{"formula": "GaAlN2 (gallium aluminum nitride)", "sg": "P3m1, #156", "case": "-0.5% uniaxial strain along [1-100]", "xc": "GGA-PBEsol", "frequency of the lowest Γ-point optical mode (negative values denote imaginary frequencies) [1/cm]": 180.0}
{"formula": "GeReSe4", "sg": "P3m1, #156", "case": "at 0.5 GPa", "xc": "rev-vdW-DF2", "atomic volume [A^3/atom]": 21.4}
{"formula": "KLuS2 (potassium lutetium sulfide)", "sg": "R-3m, #166", "case": "+1.5% biaxial strain in the (10-10) plane", "expt.": "unstrained KLuS2 (R-3m): volume 24.61 Å³/atom (301 K, diffraction)", "xc": "PBEsol+D3(BJ)", "atomic volume [A^3/atom]": 23.4}
{"formula": "AuSbS2", "sg": "C2/m, #12", "case": "at 1 GPa", "xc": "GGA-PBE", "DOS(EF) [states/eV per atom]": 0.230, "average Fermi velocity [10⁵ m/s]": 7.937}
{"formula": "TaNbN2 (tantalum niobium nitride)", "sg": "P2/m, #10", "case": "at 12 GPa", "xc": "GGA-PBE", "calculated VBM–CBM gap [eV]": 0.00}
{"formula": "Cr6CdGe (chromium cadmium germanide)", "sg": "Pm-3, #200", "case": "-1.6% biaxial strain in the (001) plane", "xc": "GGA-PBEsol", "atomic volume [A^3/atom]": 12.1}
{"formula": "Ti2AlC MAX phase", "case": "at 12 GPa", "xc": "PET-OMat-S (machine-learned potential)", "frequency of the lowest Γ-point optical mode (negative values denote imaginary frequencies) [1/cm]": 103.2}
{"formula": "NaBiF2Br2", "sg": "P4mm, #99", "xc": "GGA-PBE", "ρ [g/cm3]": 5.880, "average nearest-neighbor distance [Å]": 2.670, "a [Å]": 4.109, "lattice constant c [Å]": 7.186, "average Br-site bond length (13 nearest neighbors) [Å]": 3.320}